Simulation summary

R-3m Ti8C5(01-12) deposited on P-62m TaN(11-20); r2SCAN+rVV10; contact potential -1.50 eV
tetragonal CdAg2O4 (No. 88), Cl(O), μ_i fixed by the host's decomposition phases; r2SCAN with HSE06 band edges (remark: further charges may be stable); formation energy with Fermi level at valence band top (charge +1) 0.37 eV
orthorhombic Au2BaP4 (No. 70); r2SCAN meta-GGA; quadrupole coupling size (Au) 979 MHz; highest NQR line (Au) 489 MHz
monoclinic NbHgI6 (No. 12); r2SCAN+rVV10 shifted to the HSE06 gap; direct absorption at 589 nm 33 per μm
Li2BeSiO4 (Pc); r2SCAN meta-GGA; hole polaron mass 18 m_e
kyawthuite (BiSbO4) (No. 15); revTPSS; volume 13.1 Å³ per atom [lab value: volume = 12.86 Å³/atom (293 K, diffraction)]
a-Si42.86N57.14, Ni(Si), averaged over sites; HSE06 hybrid DFT (remark: this method missed its lab check in oxides; a learned potential made the glass; only 2 of 6 sites gave a value); vertical level above valence band (charge 0 to -1) 2.54 eV; vertical level below conduction band (charge 0 to -1) 1.73 eV
tetragonal LiRb5O2Te (No. 123), F(O), under the most favorable growth conditions for the defect; r2SCAN+rVV10 with HSE06 band edges (remark: further charges may be stable); formation energy with Fermi level in mid gap -0.02 eV
orthorhombic ZnCu2GeSe2S2 (No. 42); GW (G0W0 from r2SCAN); theoretical least direct gap 1.11 eV; theoretical band gap with spin-orbit coupling 1.10 eV; theoretical least direct gap with spin-orbit coupling 1.10 eV [lab value: ZnCu2GeSe2S2 (alloy, I-4): band gap = 1.69 eV (film, external quantum efficiency edge)]
monoclinic Zr(C2O4)(OH)2 (No. 15), temperature: 300 K; r2SCAN meta-GGA; four phonon percent of heat carrying phonons scattering 10; tunnelling percent of conductivity 6
film of Sb(0001) on graphite-structured C(0001); r2SCAN+rVV10 (remark: this method failed its lab check); work of separation 0.27 J/m²; work of adhesion (at most twice the metal's surface energy) 0.27 J/m² [lab value: Sb on C (graphite): work of adhesion = 0.08 J/m² (liquid metal, contact angle)]
rhombohedral Ir (No. 166), 193Ir Mössbauer spectrum; r2SCAN meta-GGA; quadrupole splitting (Ir) -0.14 mm/s; field gradient Vzz (Ir) -0.88 ×10²¹ V/m²; field gradient's asymmetry (Ir) 0.00
Heusler AlMnIr2 (No. 225); r2SCAN+SOC; orbital moments (spins along [1 1 −1], Ir) -0.008 μB; orbital moments (spins along [1 1 −1], Mn) 0.057 μB; orbital moments (spins along [1 −1 0], Ir) 0.006 μB; orbital moments (spins along [1 −1 0], Mn) 0.059 μB
monoclinic CoKRbCl4 (No. 11); r2SCAN+U+rVV10; mean field temperature 2.9 K
orthorhombic Cu3Si (No. 59); r2SCAN meta-GGA; width of hyperbolic range 0.00 eV
rhombohedral Ga3O7P (No. 160), Al(Ga), under the most favorable growth conditions for the defect; r2SCAN with HSE06 band edges; formation energy with Fermi level in mid gap 0.25 eV